fluorite-type CoSi2 (Fm-3m), +1.5% uniaxial strain along [110] by GFN1-xTB (tight binding) → V/N 14 Å³ per atom [experiment: unstrained CoSi2 (Fm-3m): volume = 12.87 Å³/atom (diffraction)]
ordered Ta0.5Nb0.5N (Cm), (010) in-plane biaxial strain of -2% by r²SCAN → near-Fermi-level density of states (DOS, window half-width ≈ 0.4 eV) 0.474 states/eV per atom, energy difference ΔE with respect to the unstrained lattice 9.482 meV per atom, average in-plane stress (tensile positive) -5.389 GPa
ordered In0.5Ga0.25Al0.25P (Cm) by PBE+D3 → ΔEf -0.4 eV/atom
hafnium silicide (HfSi) (Cmcm) by PET-OMat-S (machine-learned potential) → V/N 20 Å³ per atom [experiment: HfSi (Pnma): volume = 16.97 Å³/atom (diffraction)]
Be2YN2Cl (P-6m2) by GGA-PBE → lowest zone-centre optic mode frequency (negative when imaginary) -30.23 1/cm, average high-frequency dielectric constant 6.227, mean long-wavelength refractive index 2.495
SnGe3 (P63mc), +0.5% biaxial strain in the (0001) plane by MACE-MPA-0 (machine-learned potential) (remark: without LO-TO splitting) → highest optical phonon frequency at Γ 237 1/cm
HfGeTe4 (Cmc2_1) by r²SCAN → orientationally averaged effective hole mass (harmonic average) 0.376 m0
Sn2SSe (Amm2) by rVV10 (remark: doubtful) → orientationally averaged effective hole mass (harmonic average) 0.135 m0
ordered Hf0.25Zr0.25Ti0.5Si (Pmmm) by GGA-PBEsol → near-Fermi-level density of states (DOS, window half-width ≈ 0.2 eV) 0.532 states/eV per atom
Ca2H3PO6 (P-62m) by MACE-MPA-0 (machine-learned potential) → V/N 11 Å³ per atom
lead tin selenide (PbSnSe2) (R-3m) by GGA-PBE (remark: without LO-TO splitting) → highest optical phonon frequency at Γ 137 1/cm
ordered HfPtS3.5Se0.5 (Cm) by PET-OMat-S (machine-learned potential) → lowest zone-centre optic mode frequency (negative when imaginary) 52.65 1/cm